How well do first-principles methods describe NaMg3AlMo5O20 (P-1)?

### Volume
| source | value | notes |
|---|---|---|
| r2SCAN meta-GGA | 13.63 Å³/atom | calculated |
| expt. | 13.68 Å³/atom | diffraction |